DFT results

We ran HSE06+D3 on trigonal Y<sub>2</sub>CI<sub>2</sub> (No. 164) and found that its computed band gap E<sub>g</sub> is 1.15 eV.

We ran r2SCAN on the (110) facet of tetragonal Nb<sub>4</sub>Mn<sub>5</sub>Al (No. 123) (8.6 Å thick film) and found that its mean density of states in a window of roughly ±0.2 eV centred on E<sub>F</sub> is 0.727 states/eV per atom, its degree of spin polarisation around E<sub>F</sub> is -33.82 % and its highest spin magnetic moment among all atomic sites is 2.878 μ_B.

We ran MACE-MPA-0 (machine-learned potential) on the (010) facet of orthorhombic ZrIr<sub>6</sub>Al<sub>5</sub> (No. 65) (18.8 Å thick film) and found that its γ<sub>surf</sub> is 1.84 J/m2.

When substitutional antimony on the silicon site (site 2 of 2) in tetragonal MgBeSi<sub>2</sub>As<sub>4</sub> (No. 82) (1-in-16 replacement) is calculated with r2SCAN, the lattice constant a is 5.604 Å, the c-axis lattice parameter is 10.91 Å, the mean distance between the dopant and its 4 nearest neighbours is 2.689 Å and the lattice volume change on a per-atom basis is 1.302 %.

When substitutional molybdenum on the tungsten site (15-fold site) in orthorhombic W<sub>3</sub>FeB<sub>3</sub> (No. 63) (1-in-18 replacement) is calculated with r2SCAN, the mean density of states in a window of roughly ±0.4 eV centred on E<sub>F</sub> is 0.497 states/eV per atom.

When the (11-20) facet of rhombohedral CaCu<sub>2</sub>Al (No. 160) (8.3 Å thick film) is calculated with HSE12s (remark: doubtful: it includes the strain energy of another functional's geometry), the γ<sub>surf</sub> is 1.04 J/m2.

We ran r2SCAN on the (100) surface of KAg2SbSe4 (I-42m) (7.0 Å film) and found that its IP is 5.22 eV.

When trigonal VMoC (No. 156) is calculated with vdW-DF, the mean density of states in a window of roughly ±0.4 eV centred on E<sub>F</sub> is 0.509 states/eV per atom.

We ran r2SCAN on the (010) facet of double perovskite Sc<sub>2</sub>MnNiO<sub>6</sub> (8.0 Å thick film) (remark: not the ground state) and found that its γ<sub>surf</sub> is 1.74 J/m2.

We ran r2SCAN on orthorhombic Hf<sub>2</sub>TiVO<sub>8</sub> (No. 44) and found that its net magnetic moment μ is 0.08 Bohr magnetons per atom.

When PtSn4 (orthorhombic PtSn4, Ccce) is measured, the work function is 4.7 eV (film, (010) face, photoemission secondary electron cut-off). When the (100) surface of PtSn4 (P4/nbm) (9.7 Å film) is calculated with r2SCAN, the workfunction is 4.31 eV.

We ran r2SCAN on the (110) facet of tetragonal Fe<sub>2</sub>Co (No. 139) (9.9 Å thick film) and found that its mean distance to the closest neighbouring atom is 2.413 Å, its z<sub>max</sub> − z<sub>min</sub> of the slab's atomic positions is 7.997 Å and its shortest interatomic distance is 2.378 Å.

When the neutral lanthanum self-interstitial in tetragonal La<sub>2</sub>Ru<sub>3</sub>RhGe<sub>4</sub> (No. 115) (30-atom supercell, elemental reference states) is calculated with r2SCAN, the formation energy is 5.27 eV.

When the (010) facet of monoclinic Nb<sub>5</sub>V (No. 12) (6.8 Å thick film) is calculated with PBEsol, the workfunction is 4.71 eV.

When the (100) surface of FeRhCo2 (I-4m2) (7.2 Å film) is calculated with HSE06, the workfunction is 4.33 eV.

We ran PBEsol on La2Pd4InAl3 (C222) and found that its mean density of states in a window of roughly ±0.4 eV centred on E<sub>F</sub> is 0.682 states/eV per atom.

When Ti<sub>2</sub>InN MAX phase is calculated with AM05, the mean density of states in a window of roughly ±0.4 eV centred on E<sub>F</sub> is 0.530 states/eV per atom.

When the (001) facet of orthorhombic Ni<sub>3</sub>P (No. 63) (13.1 Å thick film) is calculated with PBEsol, the workfunction is 4.19 eV.

When the (001) facet of orthorhombic Hf<sub>2</sub>TaNbGe<sub>2</sub> (No. 71) (7.3 Å thick film) is calculated with HSE06, the workfunction is 3.19 eV.

When the (11-20) surface of BaYPd2Ga2 (P-3m1) (4.5 Å film) is calculated with HSE06, the mean density of states in a window of roughly ±0.2 eV centred on E<sub>F</sub> is 0.711 states/eV per atom.

When tetragonal La<sub>4</sub>InTe<sub>3</sub> (No. 139) is calculated with PBEsol, the formation energy from the elements is -1.32 eV/atom.

We ran HSE06 on substitutional nitrogen on the carbon site in Hf<sub>2</sub>TlC MAX phase (1-in-8 replacement) and found that its mean density of states in a window of roughly ±0.4 eV centred on E<sub>F</sub> is 0.201 states/eV per atom.

When SrPd2Al (Pmmn) is calculated with v2-sregTM, the mean density of states in a window of roughly ±0.2 eV centred on E<sub>F</sub> is 0.342 states/eV per atom.

When a neutral Na vacancy (site 1 of 2) in Na3BS3 (C2/c) (28-atom cell, from the pure elements) is calculated with PBEsol, the formation energy is 2.88 eV.